Simulation summary

Formula & Symmetry & Case & experimental value & Theory & Remark & Net moment [μB/atom] \\
\hline
trigonal CrVSb$_2$ & P$\bar{3}$m1 & - & - & GGA-PBEsol & - & 1.00 \\
orthorhombic BaGdZn & Pnma & - & - & PBE+U & - & 2.64 \\
monoclinic CdMnS$_2$ & Cm & +2.4% strain along [100], no Poisson relaxation & - & GGA-PBEsol & - & 1.25 \\
Cu2MnGaTe4 & No. 82 & (001)-plane biaxial strain: -1.6% & - & GGA-PBEsol & - & 0.50 \\
cubic V$_3$MoRu$_2$B & Fd$\bar{3}$m & - & - & GGA-PBE & - & 0.00 \\
orthorhombic MnNiF$_4$ & Cmmm & - & - & GGA-PBE & - & 0.50 \\
monoclinic NbV$_3$O$_8$ & C2/m & - & - & SCAN & - & 0.33 \\
CaCo6Sb3As & P-6m2 & - & - & GGA-PBE & - & 0.00 \\
Fe4CoPtNi4 & Pm & +4.5% biaxial strain in the (001) plane & - & GGA-PBEsol & - & 1.58 \\
Pt2MnGa & Fm-3m & - & - & DFT-LDA & - & 0.99 \\
tetragonal Co$_3$Pt$_2$Cu$_3$ & P4mm & sheared by +5.4% between the [001] and [110] axes & - & LAK & - & 0.82 \\
tetragonal SrMn$_9$Ge$_2$ & I4$_1$/amd & - & - & GGA-PBE & - & 0.91 \\
triclinic Na$_3$Cr$_4$Co$_5$O$_{16}$ & P1 & - & - & r²SCAN & - & 0.50 \\
cubic PdFe & Pm$\bar{3}$m & - & Fe0.5Pd0.5 (alloy, Fm-3m): saturation moment per atom = 1.586 μB & PW91 & not the ground state & 1.68 \\
cubic manganese telluride & Fm$\bar{3}$m & ↑↓↑↓ spin stacking of (001) planes & - & GGA-PBEsol & - & 0.00 \\
Pb2RuSnO6 & P4/mmm, no. 123 & - & - & GGA-PBE & - & 0.15 \\